First-principles data

Crystal	Space group	System	Method	Remark	Result	experimental value
monoclinic MoAs₂	C2/m	(010)-plane biaxial strain: -1%	PET-MAD-S 1.6 (machine-learned potential)	-	mean atomic volume 17 Å^3/atom	unstrained MoAs2 (C2): volume = 16.77 Å³/atom (diffraction)
rhombohedral Ba₄O₃	R3̄m	under an applied pressure of 4 GPa	mBEEF	-	density of states N(E) averaged over approximately EF ± 0.2 eV 0.331 states/eV per atom	-
tetragonal CrPt₅	P4/mmm	+1% equibiaxial strain in (001), other strain components zero	vdW-DF2	-	computed electronic band gap 0.0 eV	-
orthorhombic BaAgCuSe₂	Cmme	-	HSE06	-	mean atomic volume 25 Å^3/atom	-
monoclinic C₆H₆BrN	P2₁/m	-	rVV10	doubtful	directional harmonic mean hole mass ⟨1/mh*⟩⁻¹ 4.573 m_0	-
monoclinic In₅BP₆	C2/m	under an applied pressure of 20 GPa	PET-OMAD-S (machine-learned potential)	-	mean atomic volume 16 Å^3/atom	-
monoclinic ZnV₂Se₄	C2/m	-	PBEsol	-	mean atomic volume 18 Å^3/atom	-
hexagonal ZnAl₂B₆	P6/mmm	lattice fixed to that of MgAl₂B₆	AM05	-	computed electronic band gap 0.0 eV	-
LiO2Cl	Cmcm	-	HSE06+D3(BJ)	-	mean atomic volume 13 Å^3/atom	LiO2Cl (P42/ncm): volume = 14.35 Å³/atom (293 K, diffraction)
Cr2TaZrC4	P2/m	-	r2SCAN	not the ground state	formation energy -0.4 eV per atom	-
hexagonal YZnSn	P6₃/mmc	-	r2SCAN+D3(BJ)	-	density of states N(E) averaged over approximately EF ± 0.2 eV 0.420 states/eV per atom	-
trigonal Zr₂PdAuGa₂	P3̄m1	ordering with P3̄m1 symmetry, 38% of pairs unlike	HSE06	-	computed electronic band gap 0.0 eV	-
tetragonal Ti₅Ir	P4/mmm	-	HSE06	-	density of states N(E) averaged over approximately EF ± 0.2 eV 0.760 states/eV per atom	-
V2Ir3Zn	P4/mmm	-	PBEsol	-	density of states N(E) averaged over approximately EF ± 0.2 eV 0.894 states/eV per atom	-
Nb5Fe	C2/m	on the lattice of Zr5Fe	r2SCAN	-	density of states N(E) averaged over approximately EF ± 0.2 eV 1.349 states/eV per atom; degree of spin polarisation around EF 8.69 %; largest local magnetic moment (spin contribution) 2.736 Bohr magnetons	-
monoclinic Rh₂Pt₅	C2/m	-	r2SCAN	-	shortest bond length from Pt to its first coordination sphere 2.723 Å; distance from platinum to the furthest atom in its first coordination sphere 2.812 Å	-
tetragonal ZrPt₂Ga	P4₂/mmc	-	HSE06	-	formation energy -0.9 eV per atom	-
tetragonal UPt₂Ge₂	P4/nmm	-	MS-B86bl	-	density of states N(E) averaged over approximately EF ± 0.2 eV 1.235 states/eV per atom; degree of spin polarisation around EF 57.93 %; largest local magnetic moment (spin contribution) 2.199 Bohr magnetons	-
hexagonal V₂CrP₆	P6/mmm	-	MACE-MPA-0 (machine-learned potential)	doubtful: it relaxed to a cell whose proportions differ from the given one's by over 8%	formation energy 0.3 eV per atom	-
rhombohedral Li₃TaSSe₃	R3m	-	HSE06	-	mean atomic volume 30 Å^3/atom	-
AgAlSnS4	C2	-	PBEsol	-	formation energy -0.5 eV per atom	-
rhombohedral Sr₂Cu₂Al	R3̄m	-	OFR2	-	computed electronic band gap 0.0 eV	-
cubic CuVO₃	Im3̄	-	PBEsol	-	density of states N(E) averaged over approximately EF ± 0.4 eV 0.552 states/eV per atom	-
trigonal Rh₅NiCu₄	P3m1	lattice fixed to that of Co₅NiCu₄	HSEsol	-	computed electronic band gap 0.0 eV	-